First-principles data

ordered ScIn0.5Al0.5O3 (R3), at a pressure of 4 GPa
functional: PBEsol
static dielectric constant ε_0: 15

ordered KCl0.5Br0.5 (R-3m), (0001) plane strained biaxially by -1%
functional: PBEsol
static dielectric constant ε_0: 5

nitratine (NaNO3), (0001) plane strained biaxially by -0.75%
functional: PBEsol
static dielectric constant ε_0: 6
measured: unstrained NaNO3 (R-3c): static permittivity = 6.85 (at 166 kHz)

ordered AlP0.5As0.5 (P3m1), ε_[0001] = +2%, uniaxial
functional: LDA
static dielectric constant ε_0: 11

ordered HfS1.75Se0.25 (P3m1), (0001) plane strained biaxially by -2.25%
functional: PBE+D3(BJ)
remark: doubtful
static dielectric constant ε_0: 34

rhombohedral BiI3
functional: PBE+D3(BJ)
static dielectric constant ε_0: 13
measured: static permittivity = 8.6 (along c)

Sc4InAlN6 (C2/m), +2% uniaxial strain along [001], other dimensions held
functional: PBE
remark: doubtful
static dielectric constant ε_0: 59

SrSnO3 (R-3)
functional: PBEsol
static dielectric constant ε_0: 11
measured: SrSnO3 (Pnma): static permittivity = 12 (ceramic)

ZrNbNO3 (P2_1)
functional: PBEsol
static dielectric constant ε_0: 24

SiS2-type BeBr2
functional: PBE+D3(BJ)
static dielectric constant ε_0: 4

wurtzite AlN (P63mc), +2% uniaxial strain along [0001], other dimensions held
functional: PBEsol
static dielectric constant ε_0: 9
measured: unstrained AlN (P63mc): static permittivity = 8.9 (at 1 GHz)

ordered Hf0.5Zr0.5SiO4 (Cm)
functional: PBEsol
static dielectric constant ε_0: 15

Cs2BiSbTe4 (C2/m)
functional: PBEsol
remark: doubtful
static dielectric constant ε_0: 32

Si2N2O (Cmc21), +2% biaxial strain in the (100) plane
functional: PBEsol
static dielectric constant ε_0: 6
measured: unstrained Si2N2O (Cmc21): static permittivity = 4.8 (ceramic, at 10 GHz)

LaAlO3 (Imma)
functional: PBEsol
static dielectric constant ε_0: 26
measured: LaAlO3 (pseudocubic, R-3c): static permittivity = 24

ScInO3 (R3c), at a pressure of 9 GPa
functional: PBEsol
static dielectric constant ε_0: 15

ordered Ga0.75Al0.25N (P3m1), +2% strain along [0001], no Poisson relaxation
functional: PBE
static dielectric constant ε_0: 11

SrHF (F-43m), (001) plane strained biaxially by +0.75%
functional: PBEsol
static dielectric constant ε_0: 8

half-Heusler TaFeSb, +1% (001) biaxial strain, out-of-plane dimension fixed
functional: PBEsol
static dielectric constant ε_0: 37

ordered Si0.5Ge0.5 (P-6m2), +1.6% (0001) biaxial strain, out-of-plane dimension fixed
functional: r2SCAN
remark: doubtful
static dielectric constant ε_0: 13

PbTiO3 (P4mm), +2.4% biaxial strain in the (100) plane
functional: LDA
static dielectric constant ε_0: 276
measured: unstrained PbTiO3 (tetragonal perovskite, P4mm): static permittivity = 200 (298 K)

LaYO3 (P3m1), +1.2% biaxial strain in the (0001) plane
functional: PBE
static dielectric constant ε_0: 26
measured: LaYO3 (Pnma): static permittivity = 29 (film, La2O3 and Y2O3 combined 1:1)

wurtzite BeTe, (0001) plane strained biaxially by -3.6%
functional: PBE
static dielectric constant ε_0: 8

SnCO4 (I-4), -1.2% biaxial strain in the (001) plane
functional: PBE
static dielectric constant ε_0: 8